Calculated properties

H incorporated on the C sublattice (H_C) in cubic Si₄GeC₃ [P-43m, no. 215] (8.33% H substitution) was studied in PW91, where its electronic density of states near the Fermi level (within about 0.4 eV) equals 0.067 states/eV per atom. In incorporated on the Sn sublattice (In_Sn) in hexagonal SnLiSr [P6₃/mmc, no. 194] (25% In substitution) was studied in r2SCAN+rVV10, where its electronic density of states near the Fermi level (within about 0.4 eV) equals 0.248 states/eV per atom. As incorporated on the Si sublattice (As_Si) in rhombohedral Ge₇Si [R3, no. 146] (1-in-4 replacement) was studied in GGA-PBE (remark: doubtful), where its electronic density of states near the Fermi level (within about 0.4 eV) equals 0.235 states/eV per atom. Cr incorporated on the W sublattice (Cr_W) in trigonal Mo₂W [P-3m1, no. 164] (11.1% Cr substitution) was studied in r2SCAN meta-GGA, where its electronic density of states near the Fermi level (within about 0.4 eV) equals 0.577 states/eV per atom. Cd incorporated on the Al sublattice (Cd_Al) in orthorhombic AlGaTi₂ [Pmmm, no. 47] (25% Cd substitution) was studied in GGA-PBEsol, where its electronic density of states near the Fermi level (within about 0.4 eV) equals 0.840 states/eV per atom. Within GFN1-xTB (tight binding), a neutral Se vacancy (site 2 of 4) in TaMo3S4Se4 [P3m1] (36-atom cell) (remark: doubtful: it relaxed to a cell whose proportions differ from the given one's by over 8%) is found to have an electronic density of states near the Fermi level (within about 0.4 eV) of 0.293 states/eV per atom. Within GGA-PBEsol, hexagonal ZrHfAs₂ [P-6m2, no. 187] is found to have an electronic density of states near the Fermi level (within about 0.4 eV) of 0.338 states/eV per atom. Within GGA-PBE, cubic Ni [Fm-3m, no. 225] is found to have an electronic density of states near the Fermi level (within about 0.4 eV) of 1.550 states/eV per atom, a spin polarization near EF of -68.38 %, a maximum atom-resolved spin moment of 0.654 Bohr magnetons, a Drude plasma energy ħω_p averaged over directions of 6.949 eV and a ρ0λ averaged over transport directions of 4.176 10⁻¹⁶ Ω m². Experiment gives Ni (Fm-3m) an ordered moment of 0.6 μB (fcc, for Ni, 0 K, neutron diffraction) and a plasma energy of 4.88 eV (Drude fit by eye to infrared optical constants). Experiment gives Ni (Fm-3m) a product of resistivity and mean free path of 18.3 10⁻¹⁶ Ω m² (film, 295 K, by Fuchs' model, Fuchs-Sondheimer fit of resistivity against thickness). Within LAK, trigonal MoNbSe₄ [P-3m1, no. 164] (remark: doubtful) is found to have an electronic density of states near the Fermi level (within about 0.4 eV) of 0.355 states/eV per atom. trigonal Mo₃WN₄ [P-3m1, no. 164] was studied in GGA-PBE (remark: doubtful: the average over energy may be far from the value at the Fermi level itself, and can even change the other way), where its electronic density of states near the Fermi level (within about 0.4 eV) equals 0.415 states/eV per atom. Within rev-vdW-DF2, tetragonal VLiO₂ [P4/mmm, no. 123] is found to have an electronic density of states near the Fermi level (within about 0.4 eV) of 0.517 states/eV per atom and a maximum atom-resolved spin moment of 1.261 Bohr magnetons. orthorhombic PtZrSi₂ [Pmn2₁, no. 31] was studied in GGA-PBE, where its electronic density of states near the Fermi level (within about 0.4 eV) equals 0.332 states/eV per atom. Within GGA-PBE, monoclinic SnZr₂Hf₃O₂ [C2, no. 5] is found to have an electronic density of states near the Fermi level (within about 0.4 eV) of 0.594 states/eV per atom. Within WC, Sb incorporated on the Mo sublattice (Sb_Mo) (site 2 of 2) in hexagonal MoN [P6₃/mmc, no. 194] (1-in-16 replacement) is found to have an electronic density of states near the Fermi level (within about 0.4 eV) of 0.411 states/eV per atom. Hf incorporated on the Zr sublattice (Hf_Zr) in tetragonal ZrZn₄Sb₂As₂ [P4/mmm, no. 123] (1-in-4 replacement) was studied in r2SCAN+rVV10, where its electronic density of states near the Fermi level (within about 0.4 eV) equals 0.256 states/eV per atom. A neutral N interstitial in rock-salt NbC [Fm-3m] (54-atom cell) was studied in GGA-PBEsol, where its electronic density of states near the Fermi level (within about 0.4 eV) equals 0.352 states/eV per atom.